DFT results

crystal; symmetry; expt.; theory; formation energy [eV per atom]
trigonal Nb5B8O2; P-3m1; -; DFT-r2SCAN; -1.1
rhombohedral Ni3RhGa3Ge; R3; -; DFT-r2SCAN; -0.4
HfAu2; I4/mmm; -; DFT-r2SCAN; -0.6
orthorhombic LiSi5BO12; C2221; -; DFT-r2SCAN; -2.9
MgCu3; Pmmn; -; DFT-r2SCAN; 0.0
hexagonal potassium iodide; P63/mmc; KI (Fm-3m): formation enthalpy -327.9 kJ/mol (compiled standard enthalpy); r2SCAN+rVV10; -1.7
CuThNSe; P4/nmm; -; r2SCAN+rVV10; -1.5
trigonal Bi2Hf4N3; P-3m1; -; DFT-r2SCAN; -1.3
tetragonal PaOSe; P4/nmm; -; DFT-r2SCAN; -2.8
tetragonal NpCu2Si2; I4/mmm; -; DFT-r2SCAN; -0.5
hexagonal LaRuIn; P-62m; -; DFT-r2SCAN; -0.4
monoclinic CsLi4GaO4; C2; -; DFT-r2SCAN; -1.9
trigonal HgZr2TiS6; P-3m1; -; DFT-r2SCAN; -1.5
monoclinic Na3YSc2O6; C2/m; -; DFT-r2SCAN; -3.1
orthorhombic zinc thioaluminate; Pmm2; -; DFT-r2SCAN; -1.1
CrB-type LaGa; -; -; DFT-PBE; -0.6
hexagonal KBaSb; P63/mmc; -; r2SCAN+rVV10; -1.0
NaMgF3; Cmcm; NaMgF3 (Pnma): formation enthalpy -1702 kJ/mol, or -3.527 eV/atom (powder, 298 K, precipitation calorimetry); DFT-r2SCAN; -3.5
La3Ru; Pnma; -; DFT-PBE; -0.2
orthorhombic Pr3PtP2; Cmcm; -; DFT-r2SCAN; -1.6
Ca4P6N12Se; I-43m; -; DFT-r2SCAN; -1.2
TiNbSi3Sb; Pmmn; -; DFT-r2SCAN; -0.5
orthorhombic Rb3WO4F; Imma; -; DFT-r2SCAN; -2.4
A-type scandium oxide; -; Sc2O3 (C-type (bcc), Ia-3): formation enthalpy -1909 kJ/mol (298.15 K); DFT-r2SCAN; -3.7